## trigonal C3 Ta2 V1 in P-3m1
revTPSS results
volume: 10.4 Å^3/atom

## rhombohedral Ba1 Ge2 Pd1 in R-3m
MS2 results
volume: 23.5 Å^3/atom

## rhombohedral Pb3 S1 Te3 Zn1 in R3m
PET-OMAD-S (machine-learned potential) results
volume: 35.4 Å^3/atom

## hexagonal Se1 Ti1 in P6_3/mmc
OFR2 results
volume: 16.8 Å^3/atom
measured: volume 17.06 Å³/atom (diffraction)